[r²SCAN] trigonal RbLiCrO4 (P31c, No. 159): volume per atom = 16 Å^3/atom [experiment: RbLiCrO4 (P63): volume = 16.92 Å³/atom (diffraction)]
[SevenNet-0 (machine-learned potential)] L12 trinickel aluminide: volume per atom = 11 Å^3/atom
[r2SCAN+D3(BJ)] rhombohedral TaMoS2Te2 (R3m, No. 160): volume per atom = 22 Å^3/atom
[r²SCAN] Mn2Fe2Pt4Ni5 (Cm): volume per atom = 13 Å^3/atom
[rev-vdW-DF2] monoclinic LiTlBr2Cl2 (Cm, No. 8): volume per atom = 26 Å^3/atom
[HSEsol+SOC] orthorhombic Zr2TaVGe2 (Immm, No. 71): volume per atom = 17 Å^3/atom
[PET-OMat-S (machine-learned potential)] orthorhombic hafnium silicate (Cmmm, No. 65): volume per atom = 10 Å^3/atom [experiment: HfSiO4 (I41/amd): volume = 10.73 Å³/atom (diffraction)]
[r²SCAN] tetragonal FrLiHgSe2 (I-4m2, No. 119): volume per atom = 30 Å^3/atom
[GFN1-xTB (tight binding)] monoclinic Ga4Al2P3As3 (Pm, No. 6), +1.2% strain applied along the [100] axis: volume per atom = 23 Å^3/atom
[DFT-LDA] Si2H2Cl4 (P21/c): volume per atom = 20 Å^3/atom
[HSE] tetragonal LuAgS2 (I41md, No. 109), at 1.5 GPa: volume per atom = 21 Å^3/atom
[GGA-PBEsol] Zr2CoNi (Amm2): volume per atom = 16 Å^3/atom
[PET-OMat-S (machine-learned potential)] tetragonal FeNi5As (P4/mmm, No. 123), at 2.5 GPa: volume per atom = 12 Å^3/atom
[GGA-PBEsol] Co7Rh (Imm2): volume per atom = 11 Å^3/atom
[GGA-PBEsol] Pt3PdFe4 (P4mm): volume per atom = 13 Å^3/atom
[SevenNet-l3i5 (machine-learned potential)] orthorhombic ordered Nb3In0.25Al0.75 (Pmmm, No. 47), +0.75% strain applied along the [010] axis: volume per atom = 18 Å^3/atom
[GGA-PBEsol] Cr2MoVN4 (P3m1), P3m1 order with 4% unlike pairs: volume per atom = 9 Å^3/atom
[SevenNet-l3i5 (machine-learned potential)] orthorhombic BaAgInGa2 (Imm2, No. 44): volume per atom = 25 Å^3/atom
[PET-OMAD-S (machine-learned potential)] cubic Mg6TiO8 (Fm-3m, No. 225), +2% strain applied along the [001] axis: volume per atom = 10 Å^3/atom
[CHGNet 0.3.0 (machine-learned potential)] Ca6Mg2CN (P4/mmm), at 1 GPa: volume per atom = 25 Å^3/atom
[HSE] cubic silver (Pm-3n, No. 223): volume per atom = 18 Å^3/atom [experiment: Ag (Fm-3m): volume = 16.87 Å³/atom (diffraction)]
[r²SCAN] Ti5Ni6Al (Immm): volume per atom = 13 Å^3/atom
[WC] orthorhombic RbNa2Bi (Pmmn, No. 59): volume per atom = 38 Å^3/atom
[r²SCAN] tetragonal MgBi2O6 (P-421m, No. 113): volume per atom = 13 Å^3/atom